Computed values

[r2SCAN+rVV10] Nb5Cr4Fe(1 0 1) slab in No. 123, 6.0-Å-thick slab: near-Fermi-level density of states (DOS, window half-width ≈ 0.2 eV) = 0.894 states/eV per atom, spin polarization near E_F = -6.50 %, maximum local spin moment = 3.625 μB
[GGA-PBEsol] scheelite-type calcium molybdenum oxide, W_Ca defect, on 1 of 4 sublattice sites (remark: doubtful: it relaxed to a cell whose proportions differ from the given one's by over 8%): computed largest gap near E_F = 1.999 eV, computed energy separation between the highest filled and lowest empty states = 0.000 eV [measured: undoped CaMoO4 (I41/a): band gap = 4.76 eV (single crystal, optical absorption edge)]
[GGA-PBEsol] Co5NiPt2 in No. 38: computed band gap E_g = 0.00 eV
[GGA-PBEsol] In2GaSb3 in No. 12: lattice constant a = 6.201 Å, b-axis lattice constant = 5.906 Å, c = 16.85 Å, mass density = 7.154 g/cm³, average nearest-neighbor distance = 2.925 Å, interaxial angle β in the conventional cell = 90.83 °
[HSE] LaPdGeN in P4/nmm: near-Fermi-level density of states (DOS, window half-width ≈ 0.2 eV) = 0.315 states/eV per atom
[GGA-PBEsol] β-BaV2P4O14, F_O defect (site 5 of 7), on 1 of 28 sublattice sites: substitutional energy = 1.01 eV
[PET-MAD-S 1.6 (machine-learned potential)] ZrPd5Ag2 in No. 139 (remark: without LO-TO splitting): highest phonon wavenumber at q = 0 (without LO–TO splitting) = 197 cm-1
[SOGGA] Ru4Ni(0 0 1) slab in No. 71, 13.1-Å-thick slab: near-Fermi-level density of states (DOS, window half-width ≈ 0.2 eV) = 1.131 states/eV per atom
[r²SCAN] Ga5PAs2Sb2 in No. 1, V_As^× defect (site 1 of 2), 30-atom host supercell, chemical potentials taken from the elemental phases (remark: doubtful): formation energy = 3.53 eV
[vdW-DF3-opt2] alpha-Ti3C2Si, Hf_Ti defect (3-fold site), on 1 of 24 sublattice sites (remark: doubtful: it includes the strain energy of another functional's geometry): substitutional energy = 0.23 eV
[GGA-PBEsol] CsAgCl2 in P4/nmm, (100) surface, 5.0 Å film: E_surf = 0.17 J/m^2
[HSE] Ti2Pt3Cu3(10-10) slab in No. 155, 8.1-Å-thick slab (remark: doubtful: it includes the strain energy of another functional's geometry): E_surf = 1.96 J/m^2
[r²SCAN] Hf2TaAu(1 1 0) slab in No. 123, 7.1-Å-thick slab: E_surf = 2.00 J/m^2
[AM05] Rb2PdH4 in I4/mmm: electron band mass = 0.73 m_e
[r²SCAN] MnCo2Ni12 in No. 12: near-Fermi-level density of states (DOS, window half-width ≈ 0.4 eV) = 1.051 states/eV per atom, spin polarization near E_F = -71.55 %, maximum local spin moment = 3.434 μB, energy relative to the composition-weighted average of CoNi4 and MnNi4 in their R-3m forms = -19.84 meV atom⁻¹
[r²SCAN] β-zinc diphosphide in No. 14: lattice constant a = 8.804 Å, b-axis lattice constant = 7.268 Å, c = 7.539 Å, interaxial angle β in the conventional cell = 102.4 ° [measured: a = 8.863, b = 7.288, c = 7.56 Å (on the paper's own axes)]
[MACE-MPA-0 (machine-learned potential)] ZrTi3Nb3 in No. 11 (remark: without LO-TO splitting): highest phonon wavenumber at q = 0 (without LO–TO splitting) = 194 cm-1
[HSE] Tl2Se5 in C2/m: computed band gap E_g = 0.87 eV
[r²SCAN] Ga5AlSb4As2 in No. 1: lattice constant a = 4.240 Å, b-axis lattice constant = 8.470 Å, c = 9.444 Å, mass density = 5.227 g/cm³, average nearest-neighbor distance = 2.541 Å, average distance from Al to its 4 nearest neighbors = 2.607 Å
[HSE] Ba2AgGa4Ge3 in No. 21, Li_Ga defect (site 1 of 3), on 1 of 12 sublattice sites: near-Fermi-level density of states (DOS, window half-width ≈ 0.4 eV) = 0.260 states/eV per atom
[r2SCAN+SOC] LaBiTe in No. 62, Zr_La defect, on 1 of 8 sublattice sites (remark: doubtful: it includes the strain energy of another functional's geometry): substitutional energy = 3.20 eV
[MS-B86bl] RhPd5 in No. 123: near-Fermi-level density of states (DOS, window half-width ≈ 0.2 eV) = 1.858 states/eV per atom
[HSE] Ca3Bi3As2PS3 in No. 8: lattice constant a = 7.138 Å, b-axis lattice constant = 12.36 Å, c = 7.315 Å, mass density = 5.571 g/cm³, average nearest-neighbor distance = 2.784 Å, interaxial angle β in the conventional cell = 109.0 °
[LDA] Ca2MgSe3 in No. 71, S_Se defect (site 2 of 2), on 1 of 15 sublattice sites (remark: doubtful: it includes the strain energy of another functional's geometry): substitutional energy = -0.45 eV